DFT results

Ge2Si (P2/m), (001) surface, 9.7 Å film, hydrogen-capped; DFT (LDA); electron affinity χ 3.68 eV
(001) ordered Ge0.5Si0.5O2 surface (P21/c, #14), 9.4 Å thick film; HSE06@PBE; electron affinity χ 3.90 eV
(001) BaTeSe2 surface (C2/c, #15), 10.8 Å thick film; HSE12; electron affinity χ 3.92 eV
(100) HPN2 surface (P212121, #19), 7.0 Å thick film; DFT-HSE06; electron affinity χ 3.41 eV
GaAlSe3 (R3c), (11-20) surface, 12.9 Å film; DFT-PBEsol (remark: doubtful: the cells may differ in a second way, such as a distortion that only some of them made, so their differences needn't come from the stated change); electron affinity χ 5.04 eV
(11-20) ZnBi2O6 surface (P-31m, #162), 10.9 Å thick film; DFT (LDA); electron affinity χ 7.44 eV
(100) ordered In0.8Al0.2P0.6Sb0.4 surface (I-4m2, #119), 8.6 Å thick film; BEEF-vdW; electron affinity χ 4.13 eV
HgI2, neutral Hg vacancy in a sheet, 24-atom cell; HISS (remark: doubtful); electron affinity χ 4.48 eV
(001) LaO3 surface (Cmcm, #63), 8.3 Å thick film; r2SCAN+SOC; electron affinity χ 3.63 eV
(010) cesium tribromide surface (Pnma, #62), 16.4 Å thick film; TASK; electron affinity χ 3.61 eV
(100) dicopper tin trisulfide surface (Cmc21, #36), 11.4 Å thick film; DFT-r2SCAN; electron affinity χ 4.49 eV
(010) zinc telluride surface (Pmmn, #59), 6.6 Å thick film; HSEsol; electron affinity χ 3.48 eV [observed: ZnTe (F-43m): electron affinity = 3.53 eV]